DFT results

With r²SCAN, we obtain for ZnCrF6 (zinc chromium fluoride) (space group No. 148) (+2.4% uniaxial strain along [0001], other dimensions held) a computed bandgap of 0.67 eV.
Calculations on YLaSi2 (yttrium lanthanum silicide) (space group No. 26) (on the lattice of CaLaSi2) with HSE06 yield a computed bandgap of 0.00 eV.
Calculations on ZnTl2SiP4 (space group I-42m) with HSE06 yield a computed bandgap of 1.25 eV.
Calculations on intermetallic NbPt2 (space group No. 71) (+1% uniaxial strain along [010]) with WC yield a computed bandgap of 0.00 eV.
With HSE06, we obtain for Na3Li3TePo2 (space group No. 44) (+2.25% uniaxial strain along [001], other dimensions held) a computed bandgap of 2.43 eV.
With GLLB-SC, we obtain for ordered CdS0.5Te0.5 (space group No. 115) (+3.6% uniaxial strain along [100]) a computed bandgap of 1.19 eV.
With HSE06, we obtain for Cs2HgGeSe4 (space group No. 121) (-2.4% uniaxial strain along [110]) a computed bandgap of 2.55 eV.
Calculations on K2GeF2Cl4 (space group No. 139) with LDA yield a computed bandgap of 2.89 eV.
Calculations on MgHgZnTe3 (magnesium mercury zinc telluride) (space group No. 44) with HSE06 yield a computed bandgap of 1.50 eV.
Calculations on zircon-type LuPO4 with HSE06 yield a computed bandgap of 8.03 eV. Measurements on it find an optical gap of 8.6 eV (host exciton creation energy).
Calculations on Cs2HgSiSe4 (space group I-4) with HSE06 yield a computed bandgap of 2.40 eV.
Calculations on TaIrSi (tantalum iridium silicide) (space group No. 216) (-2.25% biaxial strain in the (001) plane) with HSE06 yield a computed bandgap of 1.05 eV.
With DD-RSH-CAM, we obtain for Se2O (space group No. 5) a computed bandgap of 2.64 eV.
Calculations on intermetallic Pd2Au8InSn (space group No. 2) with optB88-vdW yield a computed bandgap of 0.00 eV.
Calculations on PbP2Te4 (space group No. 166) with HSE06 yield a computed bandgap of 0.77 eV.
With PBEsol, we obtain for ZrTaN2 (zirconium tantalum nitride) (space group No. 164) a computed bandgap of 0.00 eV.